DFT results

Task: estimate the PBE0@PBE result for CdS3SeZn3 (Cm) (+1.6% biaxial strain in the (001) plane, other dimensions held).
Answer: calculated band gap 3.07 eV

Task: estimate the r2SCAN result for MoN2V (P6_3/mmc).
Answer: density of states within about 0.2 eV of the Fermi level 0.408 states/eV per atom

Task: estimate the PBEsol result for Ga4InN6Y (P3m1).
Answer: density 6.012 g/cm³, mean distance to the nearest neighbour 1.982 Å, lattice constant a 3.325 Å, lattice constant c 16.34 Å and mean distance from the Y site to its 4 nearest neighbours 2.173 Å

Q: What does PET-MAD-S 1.6 (machine-learned potential) give for PtSn4 (Ccce) (+1.5% uniaxial strain along [001])?
A: The volume is 24.2 Å³ per atom.
In the lab, unstrained PtSn4 (Ccce) shows a volume of 23.39 Å³/atom (diffraction).

Q: What does PBE give for strontium zirconate (SrZrO3) (P4mm)?
A: The formation energy is -3.26 eV per atom.
In the lab, SrZrO3 (orthorhombic perovskite, Pnma) shows a formation enthalpy of -1768 kJ/mol (powder, 298.15 K, emf third-law analysis combined with binary oxide data).

Q: What does PET-OMat-S (machine-learned potential) give for AlGaIn4N6 (P3m1) (+1% uniaxial strain along [11-20])?
A: The volume is 14.5 Å³ per atom.

Task: estimate the LDA result for CdMgSe2 (P3m1).
Answer: electron effective mass 0.11 electron masses

Q: What does PBE give for CaPdCl6 (R-3)?
A: The volume is 25.4 Å³ per atom.

Q: What does PET-OMat-S+D3(BJ) (machine-learned potential) give for S3Se5Sn3Ti (Pm)?
A: The shear modulus (Hill average) is 18.73 GPa, the Young's modulus (Hill average) is 47.78 GPa and the Poisson's ratio (Hill average) is 0.275.

Task: estimate the HSE06 result for LiNiO6Cl (P312).
Answer: calculated band gap 2.82 eV

Q: What does PBE give for AlN4Sc3 (P4/mmm)?
A: The formation energy is -1.65 eV per atom.

Task: estimate the PBEsol result for HfO8Ti2Zr (C222) (+1.6% uniaxial strain along [001], other dimensions held).
Answer: mean distance to the nearest neighbour 1.988 Å, shortest distance from Zr to its first shell of neighbours 2.042 Å and longest distance from Zr to its first shell of neighbours 2.159 Å

Task: estimate the rigid-ion Morse (force field) result for Mg2ZnO3 (P-3m1) (+1.6% uniaxial strain along [1-100]).
Answer: energy relative to the unstrained cell 1.920 meV/atom and uniaxial stress, positive in tension 4.076 GPa

Q: What does PBEsol give for C2Si3 (Imm2)?
A: The formation energy is 0.30 eV per atom.

Task: estimate the PET-MAD-S 1.6 (machine-learned potential) result for Ge8SSe3Te4 (C2/m) (remark: without LO-TO splitting).
Answer: highest zone-center phonon 176 cm⁻¹

Q: What does r²SCAN+rVV10 give for MoReS3Se (P3m1) (remark: doubtful: it includes the strain energy of another functional's geometry)?
A: The formation energy is -0.64 eV per atom.

Task: estimate the CHGNet 0.3.0 (machine-learned potential) result for L12 Ir3Ta (Pm-3m) (remark: without LO-TO splitting).
Answer: highest zone-center phonon 102 cm⁻¹

Task: estimate the LDA result for Ca3Cl2Cu2O4 (I4/mmm) (+2.4% uniaxial strain along [001], other dimensions held).
Answer: density of states within about 0.4 eV of the Fermi level 0.141 states/eV per atom

Q: What does r2SCAN give for CPb9 (I-4)?
A: The density is 9.892 g/cm³, the mean distance to the nearest neighbour is 2.736 Å, the lattice constant a is 8.967 Å and the lattice constant c is 7.836 Å.

Task: estimate the PBE+U result for BiCa3Mn4O12 (Pm).
Answer: lattice constant a 5.387 Å, lattice constant b 7.606 Å, lattice constant c 5.496 Å and β of the conventional cell 90.40 °

Task: estimate the PBE+D3(BJ) result for Hf2S2SeTe (P3m1).
Answer: lattice constant a 3.603 Å, lattice constant c 12.72 Å, density 7.286 g/cm³, mean distance to the nearest neighbour 2.631 Å, shortest distance from S to its first shell of neighbours 2.519 Å and longest distance from S to its first shell of neighbours 2.566 Å

Q: What does PBE+D4 give for Li2MgO7Sb2 (I4/mmm) (at 12 GPa)?
A: The calculated band gap is 1.21 eV.

Q: What does PW91 give for CdMgO6Zn4 (P3m1) (remark: doubtful: it includes the strain energy of another functional's geometry)?
A: The formation energy is -1.58 eV per atom.

Q: What does PBEsol give for CN4Ti3V2 (R-3m) (+2.4% uniaxial strain along [11-20])?
A: The density of states within about 0.2 eV of the Fermi level is 0.488 states/eV per atom.